Relaxed structures from a DFT study of Rh on Ti's site in Pb2ZrTiO6 (R3m)

They can include metastable forms and reference structures, such as a clean host or a free molecule. Learned potentials proposed many of the starting structures, and made any amorphous part.

A periodic cell (36 O, 12 Pb, 1 Rh, 5 Ti and 6 Zr atoms, charge -2, net moment 1 μB), relaxed in HSE06 with forces of up to 0.15 eV/Å left:
60
Lattice="5.7339 -6.621 -4.7477 -2.867 8.2762 -4.7477 5.7339 6.621 4.7477" pbc="T T T"
O 4.266 2.481 -7.741
Pb 2.992 4.891 -7.086
Rh 2.854 1.675 -6.341
O 5.777 -1.647 -5.292
O 4.388 0.883 -5.259
O 7.081 5.773 -5.282
O 4.244 5.96 -5.299
O 3.023 3.556 -5.225
O 1.345 5.83 -5.245
Pb 5.525 3.22 -4.791
Pb -2.739 8.205 -4.76
Pb 0.109 3.375 -4.706
Zr 5.614 -0.016 -3.87
Zr 8.586 4.846 -3.905
Zr 2.902 5.043 -3.82
O 8.528 6.62 -3.028
O 7.232 -0.747 -2.894
O 5.809 1.762 -2.901
O 1.411 4.085 -2.861
O 2.867 6.811 -2.857
O 1.441 9.043 -2.868
O 4.169 9.143 -2.901
O 4.142 -0.881 -2.839
O 4.405 4.116 -2.836
O 7.103 4.12 -2.782
O 7.146 9.062 -2.813
Pb 8.329 1.543 -2.459
Pb 2.65 1.765 -2.454
Pb 6.019 6.668 -2.423
Pb -0.023 6.843 -2.402
Ti 8.651 -1.663 -1.463
Ti 2.878 -1.628 -1.472
Ti -0.081 3.355 -1.465
Ti 5.701 3.354 -1.481
Ti 2.891 8.255 -1.488
O 2.742 0.005 -0.575
O 8.556 0.036 -0.566
O 1.441 2.539 -0.601
O 4.298 2.451 -0.609
O 7.125 2.451 -0.576
O 1.453 7.441 -0.577
O 2.88 9.928 -0.61
O 4.263 12.401 -0.583
O 10.056 2.54 -0.516
O 5.707 4.883 -0.47
O 7.076 7.228 -0.468
O 4.24 7.462 -0.511
Pb 5.824 0.046 -0.005
Pb 2.72 5.049 0.008
Pb 8.415 5.109 -0.016
Zr 2.917 1.734 0.829
Zr 8.647 1.684 0.85
Zr 5.648 6.641 0.915
O 2.701 3.443 1.898
O 8.467 3.409 1.892
O 4.136 5.733 1.913
O 7.159 5.714 1.907
O 5.813 8.383 1.905
O 4.436 10.696 1.859
Pb 5.961 3.282 2.273

A periodic cell (36 O, 12 Pb, 1 Rh, 5 Ti and 6 Zr atoms, charge +3), relaxed in HSE06 with forces of up to 0.11 eV/Å left:
60
Lattice="5.7339 -6.621 -4.7477 -2.867 8.2762 -4.7477 5.7339 6.621 4.7477" pbc="T T T"
O 4.159 2.51 -7.511
Rh 2.844 1.549 -6.376
O 4.146 0.48 -5.371
O 1.414 5.713 -5.387
O 4.31 5.645 -5.343
O 7.143 5.793 -5.309
O 5.658 -1.746 -5.243
O 2.761 2.916 -5.158
Pb 0.007 3.337 -4.761
Pb 5.731 3.407 -4.76
Pb 2.873 -1.183 -4.468
Zr 5.846 0.044 -3.858
Zr 8.59 4.947 -3.918
Zr 2.858 5.049 -3.876
O 8.658 6.785 -2.975
O 5.733 1.789 -2.926
O 4.339 4.1 -2.873
O 1.318 4.187 -2.852
O 2.946 6.75 -2.896
O 4.189 9.252 -2.859
O 7.158 -0.96 -2.803
O 4.201 -0.735 -2.819
O 7.067 4.158 -2.846
O 1.528 9.064 -2.834
O 7.221 9.062 -2.801
Pb 5.898 -3.148 -2.548
Pb 8.587 1.773 -2.456
Pb 5.65 6.51 -2.462
Pb 2.855 1.784 -2.435
Pb 0.04 6.458 -2.431
Ti 8.628 -1.647 -1.457
Ti -0.023 3.293 -1.479
Ti 5.729 3.301 -1.474
Ti 2.852 8.297 -1.493
Ti 2.877 -1.625 -1.409
O 10.082 2.307 -0.652
O 7.316 7.006 -0.656
O 4.341 12.302 -0.657
O 4.282 2.425 -0.558
O 7.125 2.406 -0.622
O 1.423 2.46 -0.572
O 1.439 7.396 -0.592
O 4.356 7.509 -0.612
O 8.518 -0.057 -0.473
O 5.613 4.893 -0.507
O 2.806 9.902 -0.517
O 2.776 -0.087 -0.443
Pb 0.021 0.064 -0.119
Pb 5.805 0.142 -0.051
Pb 2.886 4.819 -0.048
Zr 8.642 1.652 0.832
Zr 2.864 1.596 0.932
Zr 5.59 6.622 0.888
O 8.616 3.653 1.46
O 2.855 3.405 1.842
O 5.79 8.406 1.785
O 4.144 5.806 1.943
O 7.217 5.842 1.902
O 4.346 10.71 1.892
Pb 5.762 3.228 2.244

A periodic cell (36 O, 12 Pb, 1 Rh, 5 Ti and 6 Zr atoms, charge +4, net moment 3 μB), relaxed in HSE06 with forces of up to 0.11 eV/Å left:
60
Lattice="5.7339 -6.621 -4.7477 -2.867 8.2762 -4.7477 5.7339 6.621 4.7477" pbc="T T T"
O 4.565 1.856 -7.586
O 1.754 2.668 -7.642
Rh 2.915 1.617 -6.401
O 6.011 -1.614 -5.354
O 4.192 0.511 -5.401
O 3.215 3.154 -5.412
O 1.317 5.539 -5.374
O 7.087 5.717 -5.245
O 4.219 5.946 -5.223
Pb 0.025 3.387 -4.805
Pb 5.766 3.348 -4.749
Zr 2.798 4.976 -3.863
Zr 8.583 5.017 -3.899
Zr 5.775 0.013 -3.797
O 4.313 -1.04 -2.876
O 5.553 1.78 -2.852
O 1.496 3.762 -2.939
O -1.04 4.781 -2.927
O 2.128 6.607 -2.872
O 4.298 8.815 -2.854
O 7.304 -0.77 -2.817
O 7.198 4.007 -2.813
O 4.422 4.336 -2.834
O 8.289 6.762 -2.831
O 1.681 9.277 -2.834
Pb 5.661 -3.183 -2.524
Pb 2.942 1.616 -2.465
Pb 5.677 6.486 -2.489
Pb 8.608 1.619 -2.422
Pb 0.028 6.589 -2.207
Ti 2.854 -1.648 -1.489
Ti 0.075 3.229 -1.47
Ti 8.558 -1.676 -1.434
Ti 5.76 3.313 -1.448
Ti 2.888 8.396 -1.449
O 3.041 -0.037 -0.571
O 8.752 0.003 -0.551
O 9.973 2.677 -0.587
O 4.163 7.289 -0.619
O 1.256 7.652 -0.591
O 7.2 7.736 -0.58
O 4.181 12.605 -0.629
O 1.308 2.33 -0.491
O 7.058 2.363 -0.504
O 4.235 2.58 -0.53
O 5.85 4.967 -0.527
O 3.057 9.903 -0.424
Pb 5.725 0.08 -0.062
Pb 2.876 4.933 -0.045
Pb 8.597 4.915 -0.044
Zr 8.606 1.618 0.902
Zr 2.96 1.652 0.911
Zr 5.657 6.633 0.89
O 2.708 3.357 1.936
O 8.423 3.375 1.854
O 4.313 5.649 1.934
O 7.276 5.928 1.861
O 5.435 8.448 1.874
Pb 5.762 3.447 2.205
Pb 5.749 6.579 4.531

A periodic cell (36 O, 12 Pb, 1 Rh, 5 Ti and 6 Zr atoms, charge +1, net moment 2 μB), relaxed in DD-RSH-CAM with forces of up to 0.14 eV/Å left:
60
Lattice="5.7339 -6.621 -4.7477 -2.867 8.2762 -4.7477 5.7339 6.621 4.7477" pbc="T T T"
O 4.149 2.5 -7.623
Rh 2.825 1.672 -6.384
O 5.718 -1.624 -5.323
O 4.057 0.957 -5.343
O 2.729 3.366 -5.335
O 1.409 5.846 -5.322
O 4.319 5.793 -5.309
O 7.167 5.796 -5.318
Pb 0.1 3.267 -4.765
Pb 2.9 -1.691 -4.698
Pb 5.833 3.312 -4.71
Pb 2.85 8.27 -4.725
Zr 2.927 4.928 -3.89
Zr 5.85 -0.055 -3.819
Zr 8.649 4.963 -3.84
O 4.208 -0.83 -2.908
O 5.708 1.739 -2.899
O 4.378 4.062 -2.864
O 7.084 4.078 -2.892
O 1.304 4.187 -2.881
O 2.745 6.692 -2.876
O 8.508 6.747 -2.883
O 4.206 9.023 -2.87
O 1.508 9.057 -2.885
O 7.281 -0.877 -2.83
O 7.231 9.066 -2.85
Pb 0.308 6.474 -2.494
Pb 5.751 -3.342 -2.397
Pb 2.947 1.612 -2.391
Pb 8.697 1.698 -2.401
Pb 5.763 6.617 -2.387
Ti 2.875 -1.653 -1.485
Ti 8.627 -1.653 -1.46
Ti 0.014 3.316 -1.475
Ti 5.749 3.292 -1.488
Ti 2.873 8.297 -1.463
O 2.833 0.012 -0.589
O 8.647 -0.007 -0.562
O 1.428 2.51 -0.585
O 4.31 2.475 -0.568
O 7.166 2.476 -0.569
O 10.051 2.492 -0.562
O 5.706 4.937 -0.58
O 4.234 7.432 -0.567
O 1.384 7.478 -0.583
O 7.055 7.507 -0.604
O 2.832 9.932 -0.562
O 4.287 12.459 -0.572
Pb 2.992 4.916 0.009
Zr 8.573 1.645 0.874
Zr 2.868 1.653 0.897
Zr 5.757 6.633 0.881
O 2.887 3.41 1.866
O 8.597 3.414 1.855
O 4.248 5.736 1.883
O 7.25 5.75 1.859
O 5.731 8.386 1.88
O 4.354 10.69 1.907
Pb 5.734 3.339 2.36
Pb 5.773 6.598 4.661

A periodic cell (36 O, 12 Pb, 1 Rh, 5 Ti and 6 Zr atoms, net moment 1 μB), relaxed in DD-RSH-CAM with forces of up to 0.17 eV/Å left:
60
Lattice="5.7339 -6.621 -4.7477 -2.867 8.2762 -4.7477 5.7339 6.621 4.7477" pbc="T T T"
O 4.21 2.447 -7.611
Pb 2.892 4.948 -7.097
Rh 2.87 1.65 -6.381
O 5.728 -1.662 -5.329
O 4.286 0.84 -5.34
O 2.875 3.358 -5.296
O 1.414 5.813 -5.32
O 4.321 5.816 -5.318
O 7.171 5.816 -5.334
Pb 2.872 -1.591 -4.727
Pb 0.071 3.299 -4.732
Pb 5.669 3.285 -4.733
Pb 2.88 8.27 -4.715
Zr 5.743 -0.002 -3.853
Zr 8.603 4.935 -3.865
Zr 2.871 4.955 -3.856
O 4.203 -0.86 -2.883
O 7.253 -0.863 -2.875
O 5.718 1.753 -2.881
O 1.347 4.087 -2.865
O 4.381 4.083 -2.862
O 7.076 4.077 -2.878
O 2.863 6.721 -2.882
O 8.593 6.696 -2.885
O 1.51 9.048 -2.887
O 4.222 9.056 -2.887
O 7.255 9.064 -2.847
Pb 2.888 1.677 -2.411
Pb 8.629 1.666 -2.385
Pb 0.013 6.613 -2.381
Pb 5.749 6.613 -2.385
Ti 2.87 -1.648 -1.485
Ti 8.615 -1.649 -1.482
Ti 0.004 3.311 -1.482
Ti 5.746 3.309 -1.489
Ti 2.868 8.279 -1.488
O 2.835 -0.002 -0.583
O 8.632 -0.001 -0.581
O 1.414 2.472 -0.578
O 4.304 2.478 -0.576
O 7.162 2.478 -0.575
O 10.052 2.469 -0.574
O 5.728 4.95 -0.586
O 4.282 7.449 -0.584
O 7.162 7.444 -0.585
O 1.436 7.454 -0.582
O 2.864 9.928 -0.591
O 4.298 12.431 -0.584
Pb 2.881 4.981 0.028
Zr 2.882 1.665 0.878
Zr 8.601 1.677 0.886
Zr 5.744 6.636 0.873
O 2.865 3.414 1.864
O 8.588 3.417 1.865
O 7.238 5.743 1.867
O 4.226 5.751 1.863
O 5.725 8.372 1.872
O 4.38 10.698 1.871
Pb 5.756 3.337 2.355
Pb 5.747 6.604 4.685

A periodic cell (36 O, 12 Pb, 1 Rh, 5 Ti and 6 Zr atoms, charge -1), relaxed in DD-RSH-CAM with forces of up to 0.12 eV/Å left:
60
Lattice="5.7339 -6.621 -4.7477 -2.867 8.2762 -4.7477 5.7339 6.621 4.7477" pbc="T T T"
O 4.249 2.448 -7.636
Pb 2.883 4.917 -7.087
Rh 2.868 1.656 -6.39
O 5.742 -1.679 -5.322
O 4.364 0.788 -5.281
O 2.871 3.389 -5.283
O 1.413 5.814 -5.314
O 4.318 5.822 -5.322
O 7.17 5.813 -5.342
Pb 2.875 -1.52 -4.738
Pb 5.631 3.248 -4.744
Pb 0.103 3.276 -4.733
Pb 2.883 8.264 -4.713
Zr 5.725 -0.004 -3.858
Zr 8.601 4.924 -3.875
Zr 2.872 4.962 -3.851
O 4.204 -0.868 -2.866
O 7.269 -0.866 -2.883
O 5.73 1.751 -2.88
O 1.355 4.072 -2.867
O 4.379 4.071 -2.87
O 7.081 4.071 -2.88
O 2.871 6.733 -2.887
O 8.594 6.676 -2.889
O 1.517 9.054 -2.894
O 4.219 9.063 -2.896
O 7.218 9.074 -2.885
Pb 2.881 1.676 -2.407
Pb 8.614 1.662 -2.391
Pb 5.801 6.665 -2.364
Pb -0.05 6.66 -2.35
Ti 2.87 -1.656 -1.486
Ti 8.609 -1.647 -1.489
Ti -0.001 3.314 -1.488
Ti 5.746 3.32 -1.498
Ti 2.87 8.272 -1.495
O 2.848 -0.001 -0.592
O 8.617 0.003 -0.594
O 1.417 2.47 -0.59
O 4.308 2.478 -0.594
O 7.158 2.481 -0.591
O 10.047 2.473 -0.588
O 5.725 4.943 -0.581
O 1.46 7.449 -0.578
O 4.275 7.451 -0.581
O 2.866 9.928 -0.604
O 4.298 12.426 -0.585
O 7.111 7.41 -0.533
Pb 2.87 4.997 0.033
Zr 2.885 1.666 0.866
Zr 8.595 1.696 0.875
Zr 5.75 6.634 0.876
O 2.867 3.412 1.86
O 8.589 3.421 1.876
O 4.218 5.741 1.859
O 7.241 5.738 1.877
O 5.723 8.373 1.873
O 4.38 10.695 1.871
Pb 5.75 3.337 2.363
Pb 5.736 6.618 4.732

A periodic cell (36 O, 12 Pb, 1 Rh, 5 Ti and 6 Zr atoms, charge -3), relaxed in DD-RSH-CAM:
60
Lattice="5.7339 -6.621 -4.7477 -2.867 8.2762 -4.7477 5.7339 6.621 4.7477" pbc="T T T"
O 4.248 2.521 -7.867
Rh 2.451 1.91 -5.64
O 3.362 3.694 -5.392
O 1.332 5.73 -5.255
O 7.069 5.767 -5.316
O 4.284 6.067 -5.273
O 5.76 -1.658 -5.231
O 4.272 0.946 -5.036
Pb 5.63 3.244 -4.752
Pb 0.134 3.329 -4.784
Zr 8.657 4.81 -3.94
Zr 2.903 5.069 -3.874
Zr 5.644 -0.021 -3.816
O 8.578 6.649 -3.154
O 7.298 -0.729 -2.868
O 5.907 1.761 -2.866
O 1.453 4.038 -2.915
O 4.39 4.072 -2.874
O 2.899 6.803 -2.879
O 1.422 9.043 -2.863
O 4.119 9.204 -2.938
O 4.203 -0.9 -2.762
O 7.085 4.251 -2.784
Pb 2.536 1.803 -2.634
Pb 6.158 6.571 -2.642
Pb 5.993 -3.535 -2.54
Pb 8.408 1.542 -2.388
Pb -0.552 7.049 -2.362
O 6.962 9.231 -2.431
Ti 2.933 -1.662 -1.492
Ti 8.635 -1.654 -1.472
Ti 5.697 3.326 -1.485
Ti 2.809 8.201 -1.487
Ti -0.067 3.392 -1.438
O 7.063 6.86 -0.68
O 4.361 2.392 -0.608
O 7.192 2.515 -0.592
O 1.448 2.567 -0.637
O 2.836 9.914 -0.616
O 4.23 12.407 -0.629
O 2.729 -0.091 -0.522
O 8.624 0.07 -0.53
O 10.126 2.507 -0.454
O 1.434 7.454 -0.543
O 4.201 7.459 -0.515
O 5.586 4.786 -0.426
Pb 0.23 -0.114 -0.133
Pb 5.855 0.034 0.019
Pb 8.44 5.014 -0.01
Pb 2.755 5.076 -0.001
Zr 2.975 1.713 0.753
Zr 5.635 6.591 0.831
Zr 8.67 1.676 0.928
O 5.82 8.35 1.844
O 2.707 3.427 1.87
O 8.421 3.446 1.877
O 4.157 5.739 1.891
O 7.206 5.788 1.851
O 4.391 10.73 1.968
Pb 5.929 3.229 2.267

A periodic cell (36 O, 12 Pb, 1 Rh, 5 Ti and 6 Zr atoms, charge -2, net moment 1 μB), relaxed in DD-RSH-CAM with forces of up to 0.14 eV/Å left:
60
Lattice="5.7339 -6.621 -4.7477 -2.867 8.2762 -4.7477 5.7339 6.621 4.7477" pbc="T T T"
O 4.231 2.478 -7.683
Pb 2.974 4.925 -7.045
Rh 2.859 1.658 -6.349
O 5.758 -1.65 -5.304
O 4.432 0.867 -5.26
O 7.1 5.774 -5.346
O 1.359 5.876 -5.259
O 4.267 5.967 -5.293
O 2.987 3.617 -5.204
Pb 5.506 3.175 -4.773
Pb 0.138 3.375 -4.694
Pb -2.793 8.18 -4.737
Zr 5.632 -0.029 -3.857
Zr 8.572 4.805 -3.906
Zr 2.911 5.037 -3.783
O 8.492 6.589 -3.091
O 7.25 -0.78 -2.889
O 5.782 1.735 -2.876
O 1.379 4.138 -2.861
O 2.852 6.835 -2.864
O 1.449 9.065 -2.878
O 4.177 9.125 -2.915
O 4.142 -0.873 -2.845
O 4.4 4.092 -2.817
O 7.084 4.06 -2.818
O 7.119 9.02 -2.834
Pb 8.338 1.554 -2.438
Pb 2.706 1.72 -2.392
Pb 6.017 6.75 -2.43
Pb -0.018 6.758 -2.349
Ti 8.639 -1.657 -1.475
Ti 2.871 -1.638 -1.472
Ti -0.078 3.334 -1.464
Ti 5.699 3.364 -1.479
Ti 2.892 8.258 -1.496
O 2.749 0.019 -0.592
O 8.585 0.04 -0.588
O 1.429 2.532 -0.615
O 4.28 2.48 -0.58
O 7.135 2.454 -0.584
O 1.474 7.446 -0.575
O 2.884 9.935 -0.638
O 4.277 12.401 -0.599
O 10.059 2.53 -0.522
O 5.738 4.896 -0.494
O 7.109 7.29 -0.483
O 4.266 7.475 -0.543
Pb 5.785 0.039 0.023
Pb 2.762 5.023 0.036
Pb 8.429 5.107 0.015
Zr 2.882 1.702 0.859
Zr 8.627 1.701 0.851
Zr 5.663 6.667 0.888
O 2.715 3.444 1.878
O 8.484 3.426 1.882
O 4.159 5.74 1.879
O 7.169 5.737 1.887
O 5.807 8.399 1.884
O 4.419 10.691 1.859
Pb 5.906 3.311 2.304

A periodic cell (36 O, 12 Pb, 1 Rh, 5 Ti and 6 Zr atoms, charge +3), relaxed in DD-RSH-CAM:
60
Lattice="5.7339 -6.621 -4.7477 -2.867 8.2762 -4.7477 5.7339 6.621 4.7477" pbc="T T T"
O 4.172 2.459 -7.541
Rh 2.847 1.525 -6.394
O 4.14 0.429 -5.364
O 1.416 5.727 -5.368
O 5.7 -1.748 -5.277
O 4.301 5.668 -5.334
O 7.13 5.781 -5.309
O 2.773 2.878 -5.216
Pb 0.016 3.349 -4.732
Pb 5.727 3.413 -4.729
Pb 2.853 -1.163 -4.44
Zr 5.837 0.054 -3.858
Zr 8.59 4.937 -3.926
Zr 2.861 5.108 -3.849
O 8.663 6.748 -2.972
O 5.725 1.781 -2.922
O 1.358 4.132 -2.881
O 4.337 4.095 -2.888
O 7.075 4.13 -2.864
O 2.935 6.767 -2.863
O 4.204 9.241 -2.877
O 7.15 -0.967 -2.816
O 4.209 -0.776 -2.824
O 7.232 9.024 -2.843
O 1.542 9.089 -2.835
Pb 5.91 -3.106 -2.518
Pb 2.83 1.844 -2.418
Pb 8.565 1.757 -2.43
Pb -0.009 6.45 -2.404
Pb 5.664 6.534 -2.424
Ti 8.635 -1.648 -1.456
Ti -0.025 3.288 -1.488
Ti 5.72 3.308 -1.479
Ti 2.841 8.293 -1.489
Ti 2.886 -1.602 -1.392
O 10.078 2.333 -0.664
O 7.31 6.989 -0.652
O 4.348 12.317 -0.662
O 1.417 2.449 -0.584
O 4.279 2.441 -0.568
O 7.106 2.392 -0.632
O 1.432 7.425 -0.579
O 4.347 7.499 -0.611
O 8.531 -0.043 -0.511
O 5.627 4.893 -0.525
O 2.829 9.909 -0.535
O 2.799 -0.084 -0.439
Pb 0.029 0.07 -0.084
Pb 5.8 0.194 -0.039
Pb 2.87 4.826 -0.016
Zr 8.65 1.655 0.824
Zr 2.865 1.598 0.94
Zr 5.577 6.622 0.896
O 8.591 3.654 1.431
O 2.813 3.4 1.846
O 5.767 8.399 1.782
O 4.133 5.775 1.928
O 7.21 5.85 1.911
O 4.379 10.725 1.869
Pb 5.803 3.229 2.267

A periodic cell (36 O, 12 Pb, 1 Rh, 5 Ti and 6 Zr atoms, charge +3, net moment 2 μB), relaxed in DD-RSH-CAM with forces of up to 0.14 eV/Å left:
60
Lattice="5.7339 -6.621 -4.7477 -2.867 8.2762 -4.7477 5.7339 6.621 4.7477" pbc="T T T"
O 4.177 2.432 -7.55
Rh 2.851 1.517 -6.399
O 4.144 0.407 -5.362
O 1.418 5.712 -5.371
O 5.718 -1.749 -5.277
O 4.292 5.663 -5.339
O 7.122 5.774 -5.308
O 2.804 2.851 -5.24
Pb 5.754 3.424 -4.736
Pb 2.855 -1.161 -4.437
Zr 5.833 0.062 -3.859
Zr 8.585 4.951 -3.909
Zr 2.856 5.119 -3.846
O 8.649 6.743 -2.978
O 5.723 1.784 -2.921
O 1.363 4.123 -2.887
O 4.327 4.089 -2.896
O 7.071 4.129 -2.858
O 2.931 6.775 -2.856
O 4.204 9.245 -2.874
O 7.146 -0.96 -2.813
O 4.215 -0.781 -2.819
O 7.222 9.029 -2.849
O 1.548 9.096 -2.828
Pb 5.9 -3.084 -2.536
Pb 8.57 1.763 -2.43
Pb 2.835 1.856 -2.407
Pb -0.017 6.446 -2.406
Pb 5.667 6.539 -2.421
Ti 8.63 -1.648 -1.457
Ti -0.019 3.286 -1.49
Ti 5.72 3.31 -1.481
Ti 2.84 8.296 -1.482
Ti 2.89 -1.604 -1.389
O 10.075 2.342 -0.664
O 7.317 6.988 -0.656
O 4.35 12.32 -0.65
O 1.422 2.444 -0.584
O 4.274 2.441 -0.565
O 7.105 2.398 -0.633
O 1.433 7.434 -0.571
O 4.342 7.497 -0.601
O 8.53 -0.044 -0.514
O 5.627 4.898 -0.531
O 2.84 9.915 -0.529
O 2.817 -0.086 -0.439
Pb 0.025 0.068 -0.101
Pb 5.805 0.199 -0.038
Pb 2.874 4.83 -0.015
Pb 5.687 9.973 0.009
Zr 8.652 1.652 0.822
Zr 2.867 1.593 0.949
Zr 5.584 6.622 0.898
O 8.59 3.65 1.43
O 2.806 3.4 1.844
O 5.761 8.395 1.785
O 4.134 5.774 1.928
O 7.216 5.845 1.91
O 4.374 10.724 1.876
Pb 5.805 3.231 2.27

A periodic cell (36 O, 12 Pb, 1 Rh, 5 Ti and 6 Zr atoms, charge +4, net moment 3 μB), relaxed in DD-RSH-CAM with forces of up to 0.12 eV/Å left:
60
Lattice="5.7339 -6.621 -4.7477 -2.867 8.2762 -4.7477 5.7339 6.621 4.7477" pbc="T T T"
O 4.582 1.823 -7.631
O 1.737 2.624 -7.644
Rh 2.989 1.593 -6.441
O 4.247 0.493 -5.453
O 6.016 -1.623 -5.379
O 3.226 3.076 -5.412
O 1.326 5.566 -5.379
O 7.094 5.743 -5.264
O 4.23 5.906 -5.235
Pb -0.022 3.453 -4.765
Pb 5.795 3.364 -4.693
Zr 8.579 5.047 -3.898
Zr 5.779 0.027 -3.799
Zr 2.794 5.015 -3.849
O 1.491 3.792 -2.967
O -1.032 4.768 -2.955
O 4.306 -1.037 -2.897
O 5.573 1.78 -2.857
O 7.141 4.048 -2.851
O 8.323 6.754 -2.857
O 4.267 8.861 -2.856
O 7.278 -0.811 -2.824
O 4.403 4.311 -2.845
O 2.127 6.613 -2.848
O 1.668 9.25 -2.842
Pb 5.605 -3.126 -2.53
Pb 5.669 6.441 -2.462
Pb 2.933 1.633 -2.436
Pb 8.62 1.617 -2.358
Pb 0.053 6.567 -2.191
Ti 2.846 -1.635 -1.505
Ti 0.088 3.22 -1.477
Ti 8.544 -1.681 -1.438
Ti 5.747 3.314 -1.439
Ti 2.881 8.405 -1.431
O 3.022 -0.036 -0.606
O 8.705 0.008 -0.556
O 10.004 2.66 -0.593
O 4.184 7.335 -0.605
O 1.283 7.634 -0.577
O 7.211 7.688 -0.557
O 4.196 12.581 -0.643
O 1.342 2.341 -0.514
O 7.068 2.397 -0.517
O 4.255 2.539 -0.542
O 5.81 4.968 -0.539
O 3.011 9.918 -0.435
Pb 5.74 0.14 -0.04
Pb 2.85 4.919 -0.009
Pb 8.578 4.889 -0.022
Zr 2.958 1.648 0.922
Zr 8.625 1.595 0.944
Zr 5.621 6.639 0.908
O 8.472 3.384 1.841
O 7.259 5.892 1.829
O 2.751 3.365 1.912
O 4.276 5.674 1.942
O 5.467 8.449 1.89
Pb 5.749 3.456 2.248
Pb 5.737 6.605 4.57

A periodic cell (36 O, 12 Pb, 6 Ti and 6 Zr atoms), relaxed in HSE06 with forces of up to 0.11 eV/Å left:
60
Lattice="5.7339 -6.621 -4.7477 -2.867 8.2762 -4.7477 5.7339 6.621 4.7477" pbc="T T T"
O 4.21 2.459 -7.623
Ti 2.867 1.68 -6.225
O 5.704 -1.662 -5.335
O 4.311 0.842 -5.33
O 2.852 3.283 -5.294
O 1.444 5.809 -5.325
O 4.323 5.754 -5.327
O 7.161 5.813 -5.316
Pb 0.004 3.325 -4.756
Pb 5.722 3.356 -4.754
Pb 2.872 -1.65 -4.742
Zr 5.73 0.021 -3.865
Zr 2.867 4.995 -3.87
Zr 8.602 4.975 -3.876
O 4.2 -0.871 -2.876
O 7.194 -0.931 -2.873
O 5.737 1.759 -2.881
O 1.341 4.107 -2.877
O 4.355 4.062 -2.879
O 7.072 4.103 -2.877
O 2.914 6.741 -2.885
O 8.654 6.717 -2.896
O 1.502 9.032 -2.867
O 7.235 9.013 -2.863
O 4.202 9.111 -2.887
Pb 5.825 -3.2 -2.429
Pb 2.879 1.729 -2.422
Pb 8.633 1.724 -2.428
Pb -0.032 6.657 -2.417
Pb 5.752 6.653 -2.408
Ti 2.887 -1.635 -1.48
Ti 8.645 -1.631 -1.49
Ti 0.013 3.326 -1.494
Ti 5.742 3.319 -1.494
Ti 2.864 8.27 -1.485
O 2.832 -0.008 -0.569
O 8.552 -0.013 -0.569
O 1.434 2.503 -0.583
O 4.315 2.464 -0.577
O 7.159 2.491 -0.584
O 10.047 2.453 -0.586
O 5.701 4.957 -0.572
O 1.463 7.424 -0.564
O 7.186 7.416 -0.573
O 4.307 7.471 -0.582
O 2.854 9.925 -0.579
O 4.327 12.381 -0.571
Pb 0.047 0.011 0.004
Pb 5.78 0.04 -0.006
Pb 2.871 4.981 0.007
Zr 2.89 1.662 0.887
Zr 8.638 1.661 0.877
Zr 5.743 6.622 0.89
O 2.872 3.413 1.859
O 8.577 3.407 1.857
O 7.235 5.729 1.884
O 4.18 5.785 1.876
O 5.756 8.379 1.856
O 4.356 10.67 1.871
Pb 5.843 3.272 2.329

A periodic cell (36 O, 12 Pb, 6 Ti and 6 Zr atoms), relaxed in DD-RSH-CAM with forces of up to 0.12 eV/Å left:
60
Lattice="5.7339 -6.621 -4.7477 -2.867 8.2762 -4.7477 5.7339 6.621 4.7477" pbc="T T T"
O 4.232 2.432 -7.63
Ti 2.862 1.701 -6.229
O 5.718 -1.658 -5.351
O 4.302 0.838 -5.339
O 2.877 3.291 -5.311
O 1.431 5.809 -5.33
O 4.309 5.785 -5.336
O 7.154 5.813 -5.313
Pb 0.007 3.326 -4.736
Pb 5.716 3.357 -4.736
Pb -2.801 8.275 -4.723
Zr 5.716 0.033 -3.868
Zr 2.864 5.009 -3.87
Zr 8.603 4.969 -3.874
O 4.214 -0.904 -2.887
O 7.197 -0.915 -2.894
O 5.728 1.761 -2.886
O 1.368 4.074 -2.889
O 4.367 4.075 -2.892
O 7.083 4.087 -2.884
O 2.895 6.74 -2.882
O 8.649 6.711 -2.899
O 7.251 9.019 -2.872
O 1.52 9.054 -2.881
O 4.22 9.091 -2.901
Pb 5.833 -3.175 -2.416
Pb 8.602 1.705 -2.395
Pb 2.846 1.78 -2.406
Pb -0.059 6.663 -2.395
Pb 5.743 6.667 -2.38
Ti 2.89 -1.616 -1.485
Ti 8.657 -1.638 -1.486
Ti 0.001 3.331 -1.5
Ti 5.736 3.325 -1.493
Ti 2.858 8.267 -1.489
O 2.841 -0.009 -0.573
O 8.575 0 -0.592
O 1.425 2.504 -0.59
O 4.303 2.488 -0.588
O 7.15 2.49 -0.591
O 10.036 2.494 -0.59
O 5.732 4.965 -0.59
O 7.176 7.446 -0.584
O 1.458 7.451 -0.571
O 4.299 7.464 -0.59
O 2.882 9.931 -0.598
O 4.317 12.412 -0.588
Pb 5.783 0.061 0.014
Pb 2.851 4.993 0.023
Pb 8.584 4.975 0.02
Zr 2.894 1.673 0.891
Zr 8.65 1.661 0.882
Zr 5.733 6.625 0.894
O 8.552 3.408 1.849
O 2.838 3.418 1.861
O 7.24 5.741 1.866
O 4.183 5.765 1.871
O 5.738 8.374 1.856
O 4.385 10.702 1.858
Pb 5.875 3.271 2.332
